DFT results

WC gives yttrium tantalate (YTaO₄) (space group #115) a calculated E_gap of 2.25 eV. When YTaO4 (phase not stated) is measured, the optical gap is 5.1 eV (absorbance spectrum).
rev-vdW-DF2 predicts that HgPNI2 (space group Amm2) (at 3 GPa) (remark: doubtful: the k-points may have missed a band edge, or a crossing of bands) has an electron effective mass of 0.71 m_0.
PET-OMat-S (machine-learned potential) gives Hf2Nb2VN5 (space group I4/mmm) (remark: without LO-TO splitting) a top zone-centre optical mode of 633 cm-1.
PET-OMat-S (machine-learned potential) gives Co₆TiSiGe₅ (space group #183) a cell volume per atom of 12.8 Å3/atom.
r2SCAN+rVV10 predicts that Ca₂SnGeF₈ (space group #99) (P = 2 GPa) has a calculated Eg (direct) of 4.027 eV.
r2SCAN meta-GGA predicts that ordered PbS₀.₇₅Se₀.₂₅ (space group #12) (remark: doubtful) has an electron effective mass of 0.17 m_0.
HSE06@PBE gives Al4TeSe2S (space group P3m1) a calculated Eg (direct) of 1.961 eV.
DFT (PBE) gives MgLu2O4 (space group I4/mmm) (remark: doubtful; without LO-TO splitting) a top zone-centre optical mode of 847 cm-1.
DFT (PBEsol) predicts that HfTiCSi (space group #160) (+4.5% biaxial strain parallel to (0001), zero out-of-plane strain) has an average DOS within approximately ±0.2 eV of the Fermi level of 0.497 states/eV per atom and an average electron speed at the Fermi level of 4.265 10⁵ m/s.
MEAM (force field) predicts that hcp lithium metal (-1% axial strain in the [112̄0] direction) has a lowest q = 0 optical phonon frequency ν_opt (minus sign if imaginary) of 123.6 cm-1.
DFT (PBEsol) gives Cu₃Sn (space group #194) (+3% axial strain in the [11̄00] direction) an average DOS within approximately ±0.2 eV of the Fermi level of 0.275 states/eV per atom and a uniaxial stress (tension positive) of 2.372 GPa.
DFT (PBEsol) predicts that barium antimonate (BaSb₂O₆) (space group #162) (-2.4% isotropic strain within the (112̄0) plane) has a static dielectric constant κ of 9.6.
DFT (PBEsol) gives a 2D sheet of BiNbS₂Se₂ (in-plane strain: +4.5%, biaxial) an avg. NN distance rNN of 2.529 Å, an out-of-plane distance between the outermost atoms of 3.016 Å, a minimum first-shell distance around Se of 2.729 Å and a maximum first-shell bond length around selenium of 2.900 Å.
DFT (PBE) predicts that thiospinel CuIr2S4 (space group Fd-3m) has a lattice parameter a of 9.931 Å, a ρ of 7.815 g/cm^3, an avg. NN distance rNN of 2.347 Å, a minimum first-shell distance around S of 2.333 Å and a maximum first-shell bond length around sulfur of 2.382 Å. Experiment gives it a = 9.849 Å (single crystal, 295 K) and a density of 7.84 g/cm³ (cuproiridisite).
DFT (PBE) predicts that Sr₂TiRuO₆ (space group #87) (+1.2% isotropic strain within the (001) plane) has a magnetic moment per atom of 0.20 μB per atom.
PET-OMAD-S (machine-learned potential) gives Ga3AlSb4 (space group Cc) a cell volume per atom of 28.7 Å3/atom.